Computed values

compound  symmetry  system  lab value  functional  remark  result
wolframite-type magnesium tungstate  P2/c  +1.6% biaxial strain in the (100) plane  -  r2SCAN meta-GGA  -  energy relative to the unstrained cell 4.309 meV/atom; mean in-plane stress, positive in tension 4.198 GPa
cubic DyNiIn₃  Pm3̄m  -  -  DFT (PBE)  -  volume 21.3 Å³ per atom
tetragonal Ga₃P₂As  I4̄m2  -  -  GFN1-xTB (tight binding)  -  bulk modulus 65 GPa
orthorhombic Fe₃Ni₃AlSb  Amm2  -  -  DFT (PBEsol)  -  net magnetic moment 0.78 μB per atom
tetragonal GeBi₂S₂Te₂  I4̄m2  -  -  DFT (PBEsol)  -  volume 27.2 Å³ per atom
monoclinic Pd₂CuAg  C2/m  -  -  PET-OMat-S (machine-learned potential)  -  formation energy -0.07 eV per atom
orthorhombic GdCoNi₄  Cmmm  -  -  DFT (PBEsol)  -  volume 13.2 Å³ per atom
trigonal CdZn₂O₃  P3m1  -  -  DFT (PBE)  -  volume 13.7 Å³ per atom
rhombohedral LaKO₂  R3̄m  at 10 GPa  LaKO2 (R-3m) at ambient pressure: volume = 18.49 Å³/atom (diffraction)  PET-OMat-S (machine-learned potential)  -  volume 19.9 Å³ per atom
gray tin (tin)  -  -  -  DFT-LDA  -  density of states within about 0.2 eV of the Fermi level 0.087 states/eV per atom
hexagonal lead(II) oxide (PbO)  P6₃/mmc  -  PbO (phase not stated): formation enthalpy = -217.32 kJ/mol (298.15 K)  PBE+D3(BJ)  -  formation energy -0.91 eV per atom
monoclinic HfZr₂SiO₈  C2/m  -3% uniaxial strain along [100], other dimensions held  -  PET-OMat-S+D3(BJ) (machine-learned potential)  -  energy relative to the unstrained cell 8.288 meV/atom; uniaxial stress, positive in tension -7.860 GPa
V₄AlC₃ MAX phase  P6₃/mmc  +4.5% biaxial strain in the (0001) plane  -  DFT (PBE)  -  volume 11.2 Å³ per atom
Zr3Si3N8  Pm  -  -  HSEsol  -  calculated band gap 3.04 eV
cubic ordered Sc₀.₂₅Al₀.₇₅N  P4̄3m  -  -  DFT (PBE)  -  calculated smallest direct gap 3.671 eV
CuSn  P6/mmm  -1.2% biaxial strain in the (0001) plane  unstrained CuSn (P63/mmc): volume = 19.33 Å³/atom (diffraction)  DFT-LDA  -  volume 18.0 Å³ per atom
orthorhombic MgCuO₂  Pmc2₁  -  -  PET-OMat-S (machine-learned potential)  without LO-TO splitting  highest zone-center phonon frequency 553 cm⁻¹
hexagonal zinc telluride  P6₃mc  -  ZnTe (zincblende, F-43m): formation enthalpy = -120.5 kJ/mol, or -0.6244 eV/atom (298 K)  PET-OMat-S (machine-learned potential)  -  formation energy -0.47 eV per atom
Sn2SiGeO8  P1  +0.8% biaxial strain in the (010) plane  -  DFT (PBEsol)  -  longest distance from Ge to its first shell of neighbours 1.751 Å; strain normal to the (010) plane -0.560 %
cubic SnTiO₃  Pm3̄m  -  -  WC  -  hole mass (harmonic mean over directions) 0.337 m_e
monoclinic Mg₃CdZn₂O₆  Cm  -1.2% biaxial strain in the (001) plane  -  MACE-MPA-0 (machine-learned potential)  -  energy relative to the unstrained cell 2.071 meV/atom; mean in-plane stress, positive in tension -2.179 GPa
rhombohedral ordered Mg₀.₅Zn₀.₅O  R3̄m  +0.8% biaxial strain in the (0001) plane  -  DFT (PBEsol)  -  energy relative to the unstrained cell 1.200 meV/atom; mean in-plane stress, positive in tension 2.800 GPa
tetragonal ordered Ba₀.₅Sr₀.₅TiO₃  P4/mmm  +3% biaxial strain in the (001) plane  -  DFT (PBE)  doubtful  hole mass (harmonic mean over directions) 1.198 m_e
hexagonal TaMo₃S₈  P6̄m2  +1.5% biaxial strain in the (0001) plane  -  PBE+D3(BJ)  -  lattice constant a 3.235 Å; lattice constant c 23.92 Å; density 5.554 g/cm³; mean distance to the nearest neighbour 2.427 Å; shortest distance from Mo to its first shell of neighbours 2.418 Å; longest distance from Mo to its first shell of neighbours 2.419 Å